## 1T-Se2Ti
r²SCAN+D3(BJ) results
lattice parameter a: 3.535 Å
c: 6.035 Å
density: 5.233 g/cm^3
mean nearest-neighbour distance: 2.546 Å
shortest bond length from Ti to its first coordination sphere: 2.546 Å
longest Ti bond length in the first coordination shell: 2.546 Å
expt.: a = 3.54, c = 5.99 Å (CdI2 type (C6)), density = 5.26 g/cm³ (hexagonal)

## trigonal Te, +1% uniaxial strain along [1-100]
PBE+D3(BJ) results
lattice parameter a: 4.340 Å
c: 5.957 Å
density: 6.583 g/cm^3
mean nearest-neighbour distance: 2.914 Å
shortest bond length from Te to its first coordination sphere: 2.913 Å
longest Te bond length in the first coordination shell: 2.916 Å
expt.: unstrained Te (hexagonal A8, P3121): a = 4.457, c = 5.926 Å; unstrained Te (hexagonal-rhombohedral, metallic, P3121): density = 6.24 g/cm³

## AlN3Sc2 (#164), +1.6% uniaxial strain along [0001]
GGA-PBEsol results
lattice parameter a: 3.070 Å
c: 7.605 Å
density: 4.250 g/cm^3
mean nearest-neighbour distance: 2.162 Å
shortest bond length from Al to its first coordination sphere: 2.109 Å
longest Al bond length in the first coordination shell: 2.109 Å

## C2TaTi (#12), +0.75% uniaxial strain along [001]
r²SCAN results
lattice parameter a: 10.32 Å
b: 3.114 Å
c: 5.433 Å
density: 9.776 g/cm^3
mean nearest-neighbour distance: 2.181 Å
shortest bond length from C to its first coordination sphere: 2.175 Å

## HfSSe (#10), +1.5% biaxial strain in the (100) plane
PBE+D3(BJ) results
lattice parameter a: 5.906 Å
b: 3.717 Å
c: 6.422 Å
density: 6.822 g/cm^3
mean nearest-neighbour distance: 2.596 Å
shortest bond length from S to its first coordination sphere: 2.555 Å

## MoN6Ti5 (#12), -3.6% uniaxial strain along [001]
r²SCAN results
lattice parameter a: 9.608 Å
b: 4.269 Å
c: 5.803 Å
density: 6.138 g/cm^3
mean nearest-neighbour distance: 2.083 Å
shortest bond length from Mo to its first coordination sphere: 2.134 Å

## Nb3TiN4 (P-6m2)
GGA-PBE results
lattice parameter a: 2.948 Å
c: 11.33 Å
density: 7.448 g/cm^3
mean nearest-neighbour distance: 2.207 Å
shortest bond length from Ti to its first coordination sphere: 2.189 Å
longest Ti bond length in the first coordination shell: 2.189 Å

## S2Zr, 2D form
GGA-PBEsol results
lattice parameter a: 3.634 Å
mean nearest-neighbour distance: 2.550 Å
thickness t measured between outermost atomic centres: 2.898 Å
shortest bond length from S to its first coordination sphere: 2.550 Å
longest S bond length in the first coordination shell: 2.550 Å

## ZnSiN2 (P-6m2)
GGA-PBE results
lattice parameter a: 3.351 Å
c: 4.257 Å
density: 4.873 g/cm^3
mean nearest-neighbour distance: 1.935 Å

## N2ScY (#123)
GGA-PBEsol results
lattice parameter a: 3.314 Å
c: 4.674 Å
density: 5.236 g/cm^3
mean nearest-neighbour distance: 2.337 Å

## MgO3Ti (#12)
GGA-PBE results
lattice parameter a: 12.60 Å
b: 3.054 Å
c: 6.144 Å
density: 3.502 g/cm^3
mean nearest-neighbour distance: 1.904 Å
β angle of the conventional unit cell: 105.4 degrees
expt.: MgO3Ti (R-3): density = 3.89 g/cm³

## ordered In0.5Ga0.25Al0.25N (#82)
GGA-PBE results
lattice parameter a: 4.783 Å
c: 9.374 Å
density: 5.922 g/cm^3
mean nearest-neighbour distance: 1.988 Å

## Ir2Se3 (Pbcn), -1.5% biaxial strain in the (001) plane
GGA-PBEsol results
lattice parameter a: 8.750 Å
b: 6.224 Å
c: 6.532 Å
density: 11.60 g/cm^3
mean nearest-neighbour distance: 2.436 Å
shortest bond length from Ir to its first coordination sphere: 2.430 Å

## As2Se3 (P21/c)
PBE+D3(BJ) results
lattice parameter a: 4.074 Å
b: 9.704 Å
c: 12.82 Å
density: 5.330 g/cm^3
mean nearest-neighbour distance: 2.441 Å
β angle of the conventional unit cell: 108.0 degrees
expt.: a = 4.284 Å (X-ray diffraction, on the paper's own axes), density = 4.85 g/cm³ (monoclinic, single crystal, 293 K)

## Ge2LaRh2 (#139), at 8 GPa
DFT-LDA results
lattice parameter a: 4.062 Å
c: 10.25 Å
density: 9.617 g/cm^3
mean nearest-neighbour distance: 2.554 Å
average of the 4 shortest interatomic distances from the Rh site: 2.408 Å
expt.: Ge2LaRh2 (CeAl2Ga2 type, I4/mmm) at ambient pressure: a = 4.184, c = 10.541 Å

## ordered ZnGe0.5Si0.5N2 (#7), -1.2% uniaxial strain along [001]
GGA-PBEsol results
lattice parameter a: 5.117 Å
b: 6.358 Å
c: 5.274 Å
density: 5.564 g/cm^3
mean nearest-neighbour distance: 1.842 Å
shortest bond length from Si to its first coordination sphere: 1.751 Å

## Ti3Mo3Al2C4 (P3m1), at 7.5 GPa
r²SCAN results
lattice parameter a: 2.998 Å
c: 18.44 Å
density: 6.174 g/cm^3
mean nearest-neighbour distance: 2.199 Å
shortest bond length from C to its first coordination sphere: 2.057 Å
longest C bond length in the first coordination shell: 2.199 Å

## PbSe2Te2Zn3 (#8), +2.4% biaxial strain in the (010) plane
GGA-PBEsol results
lattice parameter a: 15.86 Å
b: 4.099 Å
c: 7.407 Å
density: 5.949 g/cm^3
mean nearest-neighbour distance: 2.570 Å
shortest bond length from Se to its first coordination sphere: 2.447 Å

## ordered MgSe0.75Te0.25 (#156), +1.6% uniaxial strain along [1-100]
GGA-PBEsol results
lattice parameter a: 4.349 Å
c: 13.80 Å
density: 3.431 g/cm^3
mean nearest-neighbour distance: 2.596 Å
shortest bond length from Mg to its first coordination sphere: 2.575 Å
longest Mg bond length in the first coordination shell: 2.798 Å

## PbTe2Zn (#140)
GGA-PBEsol results
lattice parameter a: 7.865 Å
c: 6.993 Å
density: 8.103 g/cm^3
mean nearest-neighbour distance: 2.850 Å
shortest bond length from Zn to its first coordination sphere: 2.676 Å
longest Zn bond length in the first coordination shell: 2.676 Å

## VTaCSi (R3m), -2% uniaxial strain along [0001]
GGA-PBE results
lattice parameter a: 3.062 Å
c: 19.09 Å
density: 8.740 g/cm^3
mean nearest-neighbour distance: 2.223 Å
shortest bond length from C to its first coordination sphere: 2.036 Å
longest C bond length in the first coordination shell: 2.170 Å

## C2Si3 (#44)
rev-vdW-DF2 results
lattice parameter a: 2.856 Å
b: 2.885 Å
c: 29.86 Å
density: 2.923 g/cm^3
mean nearest-neighbour distance: 1.970 Å

## CPbSeSn (#156)
rev-vdW-DF2 results
lattice parameter a: 3.703 Å
c: 8.477 Å
density: 6.876 g/cm^3
mean nearest-neighbour distance: 2.478 Å

## BiIn (#129)
PBE+D3(BJ) results
lattice parameter a: 4.912 Å
c: 4.889 Å
density: 9.117 g/cm^3
mean nearest-neighbour distance: 3.135 Å
expt.: a = 5.015 Å (tetragonal PbO (B10) type, X-ray diffraction)

## Be2Mo (#227), at 9 GPa
r²SCAN results
lattice parameter a: 6.205 Å
density: 6.337 g/cm^3
mean nearest-neighbour distance: 2.320 Å
average of the 16 shortest interatomic distances from the Mo site: 2.601 Å
expt.: Be2Mo (P63/mmc) at ambient pressure: density = 6.058 g/cm³ (X-ray density)

## WSiC2 (Cm), +1% uniaxial strain along [100]
r²SCAN results
lattice parameter a: 27.18 Å
b: 3.079 Å
c: 5.583 Å
density: 8.400 g/cm^3
mean nearest-neighbour distance: 1.922 Å
shortest bond length from C to its first coordination sphere: 1.833 Å

## ordered Sn0.0625Si0.4375Ge0.5 (#6)
GGA-PBEsol results
lattice parameter a: 6.865 Å
b: 3.968 Å
c: 13.15 Å
density: 4.220 g/cm^3
mean nearest-neighbour distance: 2.404 Å
β angle of the conventional unit cell: 100.1 degrees

## ordered Sn0.5Ge0.25Si0.25O2 (#6), +1.5% biaxial strain in the (001) plane
GGA-PBEsol results
lattice parameter a: 4.571 Å
b: 3.060 Å
c: 9.010 Å
density: 6.142 g/cm^3
mean nearest-neighbour distance: 1.905 Å
shortest bond length from O to its first coordination sphere: 1.754 Å

## CdSnGe2O4 (Cm)
rev-vdW-DF2 results
lattice parameter a: 4.895 Å
b: 4.581 Å
c: 10.59 Å
density: 6.232 g/cm^3
mean nearest-neighbour distance: 1.985 Å
β angle of the conventional unit cell: 98.82 degrees

## orthorhombic CaHfO3 (#62), +1% biaxial strain in the (100) plane
DFT-LDA results
lattice parameter a: 5.623 Å
b: 7.928 Å
c: 5.528 Å
density: 7.185 g/cm^3
mean nearest-neighbour distance: 2.112 Å
shortest bond length from Hf to its first coordination sphere: 2.057 Å
expt.: CaHfO3 (Pnma): a = 5.733, b = 7.98, c = 5.57 Å (powder, X-ray diffraction, on the paper's own axes)

## As3Cr2Hg4I3 (#6), +0.75% biaxial strain in the (100) plane
GGA-PBEsol results
lattice parameter a: 7.534 Å
b: 4.552 Å
c: 10.60 Å
density: 6.910 g/cm^3
mean nearest-neighbour distance: 2.574 Å
shortest bond length from Hg to its first coordination sphere: 2.512 Å

## ordered In0.5Al0.5P0.5Sb0.5 (#25), at 0.5 GPa
GGA-PBEsol results
lattice parameter a: 5.230 Å
b: 5.224 Å
c: 3.145 Å
density: 5.693 g/cm^3
mean nearest-neighbour distance: 2.692 Å
shortest bond length from In to its first coordination sphere: 2.666 Å